Simulation summary

Formula	Space group	System	Theory	Result	experiment
green phase BaGd₂CuO₅	-	-	r²SCAN+D3	formation energy -2.96 eV/atom	-
cubic NbC	-	-	revPBE	TO phonon at Γ 508 cm⁻¹	zone-centre TO phonon 17 THz (zone-centre optical mode, TO and LO not distinguished)
monoclinic KYbW₂O₈	-	-	r2SCAN	lattice constant a 10.636 Å; lattice constant b 10.266 Å; lattice constant c 7.495 Å; cell angle β 130.81 degrees	-
rock-salt ZrN	Fm-3m	-	MACE-MPA-0 (a learned potential that was trained on PBE), at its own relaxed structure and not DFT's	volume 12.2 Å³/atom	volume 11.99 Å³/atom (diffraction)
Ce₃Pd₃Bi₄	I-43d	-	vdW-DF3-opt2	lattice constant a 9.978 Å	a = 10.052 Å (X-ray diffraction)
CaMgSi	Pnma	-	OFR2	lattice constant a 7.414 Å; lattice constant b 4.390 Å; lattice constant c 8.244 Å	a = 7.476, b = 4.426, c = 8.301 Å (powder XRD, on the paper's own axes)
GdRh₂Si₂	I4/mmm	-	BEEF-vdW	lattice constant a 4.085 Å; lattice constant c 10.056 Å	a = 4.042, c = 9.986 Å (ThCr2Si2-type tetragonal, powder X-ray diffraction)
scheelite-type PbWO₄	-	geometry: r2SCAN	LC-ωPBE	calculated band gap 9.46 eV	band gap 3.9 eV (scheelite)